Calculated properties

## AlGaIn2Sb4 (No. 160)
GGA-PBE results
a-axis length: 4.549 Å
unit cell dimension c: 44.55 Å

## AgAuF5Li3 (No. 44)
GGA-PBE results
remark: doubtful: it includes the strain energy of another functional's geometry
mixing energy relative to Li3Ag2F5 and Li3Au2F5 in the Immm structure: 23.91 meV atom⁻¹

## cubic GeTe, (100) slab, 18.0-Å-thick slab
GGA-PBEsol results
ionization potential (IP): 4.34 eV

## CoCuSi2 (Pmc21)
GGA-PBEsol results
a-axis length: 3.331 Å
b-axis lattice constant: 5.670 Å
unit cell dimension c: 5.194 Å
volumetric mass density: 6.049 g cm⁻³
mean nearest-neighbour distance: 2.283 Å
shortest interatomic distance d_min: 2.247 Å

## C4TaW3 (No. 221)
GGA-PBEsol results
E_form: -0.03 eV atom⁻¹

## Si4VW (No. 65), (010) slab, 11.7-Å-thick slab
GGA-PBEsol results
work function: 4.37 eV

## AlLiO2 (No. 92), (001) slab, 9.4-Å-thick slab
rSCAN results
electron affinity χ: 2.20 eV

## MgO3Zn2 (No. 156), neutral O monovacancy (site 4 of 6), calculated in a cell of 36 atoms
GGA-PBEsol results
average outward movement of the atoms coordinating the defect site: -0.226 Å
maximum host-atom displacement: 0.316 Å

## Bi2Sb2SeTe5, As substituting for Te (next to 1 Bi and 2 Sb) in a sheet, 20% As-doped
r²SCAN results
remark: doubtful
work function: 5.22 eV

## LaO8Si2Ta (No. 119), (100) slab, 10.3-Å-thick slab
GGA-PBE results
electron affinity χ: 3.89 eV

## S2SnZn (No. 160), sheet, thickness of 2 layers
GLLB-SC results
electron effective mass: 0.61 m_0

## C4GeSi4Sn (No. 156), neutral Si monovacancy (site 3 of 4), calculated in a cell of 30 atoms
DFT-LDA results
density of states within about 0.4 eV of the Fermi energy: 0.235 states/eV per atom

## FeLi2Te2 (No. 115)
revPBE results
remark: not the ground state
largest local magnetic moment (spin contribution): 3.297 μB

## N2OTi2 (No. 36)
DFT-LDA results
calculated widest gap in the density of states around E_F: 1.980 eV
calculated E_LUMO − E_HOMO: 1.980 eV

## C2GeSi2Sn (No. 156)
r2SCAN+rVV10 results
density of states within about 0.4 eV of the Fermi energy: 0.090 states/eV per atom

## S2W (No. 194), sheet, 1 monolayer
PBE+D3(BJ) results
ionization potential (IP): 5.69 eV
experimental value: S2W (R3m): ionisation energy 5.74 eV (film, 1 layer)